Calculated properties

## AlB2N3 [Cmc21], at 8 GPa
r²SCAN+D3(BJ) results
computed energy gap: 4.93 eV

## rhombohedral GaIn₄PSb₄ [R3m]
LDA results
atomic volume: 30.7 Å3/atom

## monoclinic SnCu₅ [C2/m], in the unit cell of Pt₅Sn
PBEsol results
remark: without LO-TO splitting
top zone-centre optical mode: 142 cm⁻¹

## Ca3AlN [Pm-3m], on the lattice of Ca3GaN
AM05 results
D(E) averaged from about 0.2 eV below to about 0.2 eV above E_F: 0.724 states/eV per atom

## RuRh7 [Fm-3m]
GFN1-xTB (tight binding) results
atomic volume: 14.2 Å3/atom

## tetragonal InCu₂Mg₃ [P4/mmm], -1.5% biaxial strain parallel to (001)
LDA results
D(E) averaged from about 0.2 eV below to about 0.2 eV above E_F: 0.296 states/eV per atom

## GaScIn2N4 [Cm], +2% biaxial strain in the (100) plane, other dimensions held
MACE-MPA-0 (machine-learned potential) results
elastic strain energy: 11.45 meV/atom
half-trace of the in-plane stress tensor (compression negative): 7.333 GPa

## Cu3Au-type Ir₃Ti, under 5 GPa
OFR2 results
atomic volume: 14.0 Å3/atom
measured: Ir3Ti (Pm-3m) at ambient pressure: volume 14.21 Å³/atom (diffraction)

## monoclinic In₂TeSe [Cm]
rVV10 results
ω_max(Γ) of the simulation cell: 199.5 cm⁻¹
InSe–InTe mixing energy (R3m endmembers as reference): 7.834 meV/atom

## ScRhNi2 [P4/mmm]
r²SCAN+rVV10 results
atomic volume: 13.2 Å3/atom

## triclinic Bi₄O₇ [P1̄]
PBEsol results
remark: doubtful
ε(0): 38.2

## rhombohedral AlIn₃N₂As₂ [R3m]
MGGAC results
D(E) averaged from about 0.2 eV below to about 0.2 eV above E_F: 0.086 states/eV per atom